DFT results

At the GGA-PBEsol level, cubic In3GaSb4 (space group P-43m) shows a calculated density of 5.703 g/cm^3, a ⟨dNN⟩ of 2.726 angstrom, a lattice parameter along the a axis of 6.402 angstrom, an average distance from In to its 4 nearest neighbors of 2.805 angstrom and an average distance from Ga to its 4 nearest neighbors of 2.678 angstrom.
According to GGA-PBEsol, orthorhombic Zr2CoFeIn (space group Cmmm) has a calculated density of 8.181 g/cm^3, a ⟨dNN⟩ of 2.554 angstrom, a lattice parameter along the a axis of 9.935 angstrom, a cell length b of 10.14 angstrom, a cell length c of 3.319 angstrom and an average distance from Fe to its 9 nearest neighbors of 2.696 angstrom.
According to GGA-PBE, rhombohedral MgOsO3 (space group R-3c) has a calculated density of 8.134 g/cm^3, a ⟨dNN⟩ of 1.981 angstrom, a lattice parameter along the a axis of 5.368 angstrom, a cell length c of 12.89 angstrom and an average distance from Mg to its 3 nearest neighbors of 1.973 angstrom.
According to GGA-PBEsol, monoclinic Cs2Mg2Cl3I3 (space group Pm) has a calculated density of 3.835 g/cm^3, a ⟨dNN⟩ of 2.854 angstrom, a lattice parameter along the a axis of 7.733 angstrom, a cell length b of 6.536 angstrom, a cell length c of 7.767 angstrom and an angle between the a and c axes of the conventional cell of 117.9 °.
According to GGA-PBEsol, FeNiHf2O6 (space group R3) has a calculated density of 8.418 g/cm^3, a ⟨dNN⟩ of 2.034 angstrom, a lattice parameter along the a axis of 5.303 angstrom, a cell length c of 13.79 angstrom and an average distance from Hf to its 6 nearest neighbors of 2.085 angstrom.
According to GGA-PBE, tetragonal LaYAl4 (space group I-4m2) has a calculated density of 4.322 g/cm^3, a ⟨dNN⟩ of 2.996 angstrom, an average distance from Y to its 16 nearest neighbors of 3.362 angstrom and an average distance from La to its 16 nearest neighbors of 3.362 angstrom.
At the GGA-PBEsol level, LaYTaNbO8 (space group C2) shows a calculated density of 6.809 g/cm^3, a ⟨dNN⟩ of 1.972 angstrom, a lattice parameter along the a axis of 7.070 angstrom, a cell length b of 11.14 angstrom, a cell length c of 5.089 angstrom and an angle between the a and c axes of the conventional cell of 130.0 °.
At the rev-vdW-DF2 level, monoclinic Sn2Ge2AsS2Cl (space group Pm) shows a calculated density of 4.763 g/cm^3, a ⟨dNN⟩ of 2.500 angstrom, a lattice parameter along the a axis of 4.478 angstrom, a cell length b of 3.943 angstrom, a cell length c of 11.00 angstrom and an angle between the a and c axes of the conventional cell of 90.22 °.
According to r²SCAN, orthorhombic CsAsO2 (space group Pbcm) has a calculated density of 4.397 g/cm^3, a ⟨dNN⟩ of 2.055 angstrom, a lattice parameter along the a axis of 7.776 angstrom, a cell length b of 8.310 angstrom, a cell length c of 5.607 angstrom and an average distance from Cs to its 8 nearest neighbors of 3.218 angstrom.
At the GGA-PBEsol level, Fe6CoNiB8 (space group Pm) shows a calculated density of 7.269 g/cm^3, a ⟨dNN⟩ of 1.949 angstrom, a lattice parameter along the a axis of 3.940 angstrom, a cell length b of 2.952 angstrom, a cell length c of 10.59 angstrom and an angle between the a and c axes of the conventional cell of 90.45 °.
At the r²SCAN level, Mg2SnZrO6 (space group I4/m) shows a calculated density of 4.847 g/cm^3, a ⟨dNN⟩ of 2.079 angstrom, a lattice parameter along the a axis of 5.556 angstrom, a cell length c of 7.870 angstrom and an average distance from Mg to its 8 nearest neighbors of 2.558 angstrom.
According to GGA-PBEsol, monoclinic LaAlO3 (space group C2/m) has a calculated density of 5.057 g/cm^3, a ⟨dNN⟩ of 1.956 angstrom, a lattice parameter along the a axis of 13.14 angstrom, a cell length b of 3.735 angstrom, a cell length c of 5.725 angstrom and an angle between the a and c axes of the conventional cell of 90.84 °. Experiment gives LaAlO3 (perovskite, R-3c) a density of 6.532 g/cm³ (from unit-cell volume).
According to GGA-PBEsol, tetragonal La4MnFeCo2Si4 (space group I-42m) has a calculated density of 6.473 g/cm^3, a ⟨dNN⟩ of 2.538 angstrom, a lattice parameter along the a axis of 5.695 angstrom, a cell length c of 14.18 angstrom, an average distance from Mn to its 4 nearest neighbors of 2.315 angstrom and an average distance from Fe to its 4 nearest neighbors of 2.307 angstrom.
According to GGA-PBEsol, trigonal Ta3NbCr8 (space group P3m1) has a calculated density of 10.80 g/cm^3, a ⟨dNN⟩ of 2.536 angstrom, a lattice parameter along the a axis of 4.841 angstrom, a cell length c of 7.968 angstrom, an average distance from Ta to its 16 nearest neighbors of 2.875 angstrom and an average distance from Nb to its 16 nearest neighbors of 2.876 angstrom.
At the GGA-PBEsol level, monoclinic Na5InSe4 (space group P21/m) shows a calculated density of 3.505 g/cm^3, a ⟨dNN⟩ of 2.744 angstrom, a lattice parameter along the a axis of 6.949 angstrom, a cell length b of 9.184 angstrom, a cell length c of 8.101 angstrom and an angle between the a and c axes of the conventional cell of 90.69 °.
At the GGA-PBE level, cubic AlIn3Sb4 (space group P-43m) shows a calculated density of 5.114 g/cm^3, a ⟨dNN⟩ of 2.779 angstrom, a lattice parameter along the a axis of 6.533 angstrom, an average distance from Al to its 4 nearest neighbors of 2.729 angstrom and an average distance from In to its 4 nearest neighbors of 2.864 angstrom.
At the GGA-PBEsol level, trigonal MgHg3S3O (space group P3m1) shows a calculated density of 6.877 g/cm^3, a ⟨dNN⟩ of 2.343 angstrom, a lattice parameter along the a axis of 4.013 angstrom, a cell length c of 12.78 angstrom, a mean nearest-neighbour distance of O of 1.930 angstrom and a mean nearest-neighbour distance of S of 2.494 angstrom.
At the r²SCAN level, Al2SbAs (space group P-4m2) shows a calculated density of 3.991 g/cm^3, a ⟨dNN⟩ of 2.537 angstrom, an average distance from As to its 4 nearest neighbors of 2.503 angstrom and an average distance from Sb to its 4 nearest neighbors of 2.636 angstrom.
According to GGA-PBEsol, orthorhombic HfTiV2O8 (space group C222) has a calculated density of 5.454 g/cm^3, a ⟨dNN⟩ of 1.916 angstrom, a lattice parameter along the a axis of 5.350 angstrom, a cell length b of 9.696 angstrom, a cell length c of 5.356 angstrom and an average distance from Ti to its 6 nearest neighbors of 1.956 angstrom.
According to r²SCAN, monoclinic PdRuIrNiSi8 (space group P2/m) has a calculated density of 6.410 g/cm^3, a ⟨dNN⟩ of 2.389 angstrom, a lattice parameter along the a axis of 6.912 angstrom, a cell length b of 3.912 angstrom, a cell length c of 7.006 angstrom and an angle between the a and c axes of the conventional cell of 110.9 °.
According to GGA-PBE, SnPbSi2Ge4 (space group Cm) has a calculated density of 5.310 g/cm^3, a ⟨dNN⟩ of 2.500 angstrom, a lattice parameter along the a axis of 13.90 angstrom, a cell length b of 4.182 angstrom, a cell length c of 7.342 angstrom and an angle between the a and c axes of the conventional cell of 99.63 °.
At the GGA-PBEsol level, orthorhombic AlIn3AsSb3 (space group Amm2) shows a calculated density of 5.350 g/cm^3, a ⟨dNN⟩ of 2.688 angstrom, a lattice parameter along the a axis of 4.454 angstrom, a cell length b of 8.961 angstrom, a cell length c of 12.62 angstrom and an average distance from Al to its 4 nearest neighbors of 2.652 angstrom.
At the GGA-PBE level, monoclinic LaScO3 (space group P21/m) shows a calculated density of 4.741 g/cm^3, a ⟨dNN⟩ of 2.099 angstrom, a lattice parameter along the a axis of 6.174 angstrom, a cell length b of 4.017 angstrom, a cell length c of 6.846 angstrom and an angle between the a and c axes of the conventional cell of 106.9 °. Measurements on LaScO3 (perovskite, Pnma) find a density of 5.786 g/cm³ (from unit-cell volume).
At the GGA-PBE level, tetragonal NiRuSi4 (space group P4/mmm) shows a calculated density of 5.285 g/cm^3, a ⟨dNN⟩ of 2.375 angstrom, an average distance from Ni to its 8 nearest neighbors of 2.360 angstrom and an average distance from Ru to its 8 nearest neighbors of 2.451 angstrom.
According to r²SCAN, cubic Sr2ZrTiO6 (space group Fm-3m) has a calculated density of 5.228 g/cm^3, a ⟨dNN⟩ of 2.143 angstrom, a lattice parameter along the a axis of 8.048 angstrom and an average distance from Sr to its 12 nearest neighbors of 2.846 angstrom.
According to GGA-PBE, Ga4AlN5 (space group Imm2) has a calculated density of 5.408 g/cm^3, a ⟨dNN⟩ of 1.942 angstrom, a lattice parameter along the a axis of 3.197 angstrom, a cell length b of 15.99 angstrom, a cell length c of 4.517 angstrom and an average distance from N to its 4 nearest neighbors of 1.957 angstrom.
At the GGA-PBEsol level, tetragonal MoWGe2Si2 (space group I41md) shows a calculated density of 9.455 g/cm^3, a ⟨dNN⟩ of 2.616 angstrom, a lattice parameter along the a axis of 4.597 angstrom, a cell length c of 16.00 angstrom, an average distance from W to its 10 nearest neighbors of 2.655 angstrom and an average distance from Mo to its 10 nearest neighbors of 2.653 angstrom.
According to GGA-PBE, BaCaRu2O6 (space group Fm-3m) has a calculated density of 6.261 g/cm^3, a ⟨dNN⟩ of 2.155 angstrom, a lattice parameter along the a axis of 7.961 angstrom, an average distance from Ba to its 12 nearest neighbors of 2.814 angstrom and an average distance from Ca to its 12 nearest neighbors of 2.814 angstrom.
At the GGA-PBEsol level, Ca12SiGe3O4 (space group Pmm2) shows a calculated density of 3.208 g/cm^3, a ⟨dNN⟩ of 2.488 angstrom, a lattice parameter along the a axis of 6.602 angstrom, a cell length b of 9.347 angstrom, a cell length c of 6.633 angstrom and an average distance from Si to its 12 nearest neighbors of 3.310 angstrom.
At the GGA-PBEsol level, marcasite FeS2 (space group Pnnm) shows a calculated density of 5.103 g/cm^3, a ⟨dNN⟩ of 2.195 angstrom, a lattice parameter along the a axis of 4.370 angstrom, a cell length b of 5.338 angstrom, a cell length c of 3.347 angstrom and an average distance from S to its 3 nearest neighbors of 2.206 angstrom. Experiment gives FeS2 (Pnnm) a density of 4.9 g/cm³ (marcasite, mineral specific gravity) and a = 4.447, b = 5.429, c = 3.385 Å (marcasite, single crystal, 160 K, Pnnm setting, single-crystal X-ray diffraction, on the paper's own axes).
At the GGA-PBEsol level, tetragonal FeCu (space group P4/mmm) shows a calculated density of 8.775 g/cm^3, an average distance from Fe to its 12 nearest neighbors of 2.521 angstrom and an average distance from Cu to its 12 nearest neighbors of 2.521 angstrom.
According to GGA-PBEsol, monoclinic Ag2Al2SeS3 (space group C2) has a calculated density of 4.293 g/cm^3, a ⟨dNN⟩ of 2.342 angstrom, a lattice parameter along the a axis of 11.99 angstrom, a cell length b of 5.661 angstrom, a cell length c of 5.739 angstrom and an angle between the a and c axes of the conventional cell of 117.9 °.